Calculated properties

Task: estimate the DFT-LDA result for tetradymite-type Sb2SeTe2 in R-3m (-0.75% biaxial strain in the (0001) plane).
Answer: calculated E_gap 0.00 eV
In experiments on unstrained Sb2SeTe2 (R-3m), the band gap is 0.34 eV (296 K, optical transmission).

Task: estimate the HSE result for HfS₈Sn₃ in I4̄2m, No. 121.
Answer: calculated E_gap 0.40 eV

Task: estimate the RPBE result for Cs₂S₆TaV in Fm3̄m, No. 225.
Answer: calculated E_gap 0.00 eV

Q: What does r²SCAN give for CdMgO₃Zn in P3m1, No. 156?
A: The calculated E_gap is 0.98 eV.